DFT results

Calculations on a (110) film of CrIr4 (about 8 Å thick ({210} on the underlying cubic axes), with Co for the outermost Ir) with HSE yield a calculated VBM–CBM gap of 0.00 eV. Calculations on SnAg2GeSi2P6 (No. 1) with HISS (remark: doubtful) yield a calculated VBM–CBM gap of 0.62 eV. Calculations on a (100) slab of Nb2ScSi2 (No. 127) (10.3 Å film) with HISS yield a calculated VBM–CBM gap of 0.00 eV. Calculations on a (101) slab of LuLiS2 (No. 141) (9.5 Å film) with HISS+SOC yield a calculated VBM–CBM gap of 4.01 eV. With GGA-PBEsol, we obtain for a (010) slab of Rh4Ir5 (No. 71) (8.1 Å film) a calculated VBM–CBM gap of 0.00 eV. Calculations on LaH2I (No. 166) with HSEsol yield a calculated VBM–CBM gap of 2.90 eV. With HSE, we obtain for the (110) surface of Tl2RuCl2Br4 (C2/m) (22.6 Å film) a calculated VBM–CBM gap of 1.15 eV. Calculations on Co5Cr2V (No. 139) with SOGGA11 yield a calculated VBM–CBM gap of 0.00 eV. With HSE, we obtain for a (10-11) slab of In6Cu7 (No. 166) (4.4 Å film) a calculated VBM–CBM gap of 0.00 eV. With HSE, we obtain for NbTaZnN4 (No. 74) a calculated VBM–CBM gap of 0.65 eV. Calculations on the (0001) surface of VW8Mo4 (R-3m) (11.7 Å film) with optPBE-vdW yield a calculated VBM–CBM gap of 0.00 eV. When bulk IrSrO3 (Pnma) is measured, the band gap is 0 eV (a metal, no gap). Calculations on a (100) slab of 3C-IrSrO3 (8.4 Å film) with HSE yield a calculated VBM–CBM gap of 0.00 eV.